First-principles data

Compound & Space group & System & Theory & Remark & Result & lab value \\
\hline
TiGaTa2C4 & P2/m & - & DFT (r2SCAN) & - & λe-ph 0.633; mean free path of electrons at room temperature 4.903 nm & - \\
Sc2In3AlN6 (scandium indium aluminum nitride) & C2/m & - & DFT (PBEsol) & without LO-TO splitting & highest optical phonon frequency at Γ 622 1/cm & - \\
Lu2NbPO8 & P-42m & - & mBEEF & - & E_form -3.26 eV per atom & - \\
Ta2GaSi (tantalum gallium silicide) & R3m & - & DFT (r2SCAN) & - & near-Fermi-level density of states (DOS, window half-width ≈ 0.2 eV) 0.621 states/eV per atom; average vF 3.800 10⁵ m/s & - \\
Rh-Ru compound Rh3Ru & Pm-3m & - & DFT (r2SCAN) & - & E_form 0.04 eV per atom & - \\
CdGeO3 & R-3c & - & DFT (r2SCAN) & - & orientationally averaged effective hole mass (harmonic average) 1.916 m0; maximum zone-centre vibrational frequency of the computational cell 760.6 1/cm & - \\
Cs3RbTl2In2Te4 & Pm & - & DFT (r2SCAN) & - & E_form -0.77 eV per atom & - \\
HgHfN2 (mercury hafnium nitride) & R-3m & - & SOGGA & - & average volume per atom 14.6 Å³/atom & - \\
Ga3GeSe2 & Immm & - & DFT (PBEsol) & - & E_form -0.24 eV per atom & - \\
CaPbMo2O8 (calcium lead molybdenum oxide) & I-4 & - & PET-MAD-S 1.6 (machine-learned potential) & - & average volume per atom 14.0 Å³/atom & - \\
hcp Al & P63/mmc & - & GW (G0W0 from PBEsol) & doubtful: the k-mesh, or the interpolation on it, may be too coarse & near-Fermi-level density of states (DOS, window half-width ≈ 0.2 eV) 0.410 states/eV per atom & - \\
SrBaSSe & R3m & - & revM11 & - & calculated E_gap 7.69 eV & - \\
SnSe & P21/m & at 1.5 GPa & DFT (LDA) & - & average volume per atom 26.8 Å³/atom & SnSe (Fm-3m) at ambient pressure: volume = 27.27 Å³/atom (diffraction) \\
Mg-Hf-Ir-In compound MgHfIrIn & F-43m & - & DFT (r2SCAN) & - & maximum zone-centre vibrational frequency of the computational cell 303.7 1/cm & - \\
NaLa2TaS2O4 & P1 & - & DFT (PBEsol) & - & average volume per atom 17.7 Å³/atom & - \\
orthorhombic ZrMo2O8 & - & uniaxial [010] strain of -1% & DFT (r2SCAN) & - & lattice parameter a 5.929 Å; b-axis length 7.267 Å; c 9.216 Å; crystal density 3.438 g/cm3; mean nearest-neighbour (NN) spacing 1.782 Å; minimum first-shell distance around Zr 2.053 Å & ZrMo2O8 (Pmn21): a = 5.879, b = 7.329, c = 9.13 Å (295 K, powder X-ray diffraction, on the paper's own axes); unstrained ZrMo2O8 (phase not stated): density = 3.9 g/cm³ \\